Computed values

G₀W₀@r2SCAN predicts that Tl$_2$Hg$_3$Te$_4$ [No. 15] (on the r2SCAN+rVV10 structure) has a calculated band gap of 1.42 eV. In experiments on it, the optical gap is 0.9 eV (at an unstated temperature).
r2SCAN, corrected for spin-orbit coupling predicts that demicheleite-(Br) (BiSBr) [Pnma] has a calculated band gap of 1.63 eV. As measured, it has an optical gap of 1.96 eV (optical absorption).
HSEsol gives β-SeCl$_4$ a calculated band gap of 4.10 eV.
LC-ωPBE gives AsSeI [P21/c] (on the r2SCAN+rVV10 structure) a calculated band gap of 6.56 eV.
HISS gives B1 MnO (on the r2SCAN+U structure) a calculated band gap of 4.05 eV. In the lab, it shows a band gap of 3.7 eV.
LC-ωPBE predicts that Cs2Hg3S4 [Ibam] (on the r2SCAN+rVV10 structure) has a calculated band gap of 7.88 eV. In the lab, Cs2Hg3S4 (Ibam) shows a band gap of 2.81 eV (direct).
LAK gives Mn$_3$O$_4$ [No. 141] a calculated band gap of 1.31 eV.
HSEsol gives KEuSiS4 [P21] a calculated band gap of 1.09 eV. In experiments on it, the band gap is 1.72 eV.
HSE06+D3 predicts that IrS$_2$ [No. 62] has a calculated band gap of 1.40 eV. Measurements on IrS2 (Pnma) find an optical gap of 0.9 eV (300 K, direct).
optB86b-vdW predicts that ErVO$_4$ [No. 141] (remark: 4f levels left out) has a calculated band gap of 2.89 eV.
DFT (PBEsol) gives Li$_2$MoO$_3$(TeO$_3$) [No. 14] a calculated band gap of 2.86 eV.
G₀W₀@r2SCAN predicts that vacancy-ordered double perovskite Rb$_2$TeBr$_6$ (on the r2SCAN+rVV10 structure) has a calculated band gap of 3.35 eV. Measurements on Rb2TeBr6 (Fm-3m) find an optical gap of 2.19 eV (optical).
r2SCAN0 predicts that wurtzite ZnO [P63mc] (on the r2SCAN structure) has a calculated band gap of 3.53 eV. Measurements on ZnO (P63mc) find a band gap of 3.2 eV (bulk).
PBE0 predicts that berthierite (FeSb$_2$S$_4$) has a calculated band gap of 2.64 eV.
AM05 gives sodium β-alumina (NaAl$_{11}$O$_{17}$) a calculated band gap of 4.69 eV. In the lab, it shows a band gap of 6.0 eV (β-alumina).
r2SCANh gives NdN [Fm-3m] (on the r2SCAN structure) (remark: 4f levels left out) a calculated band gap of 0.62 eV.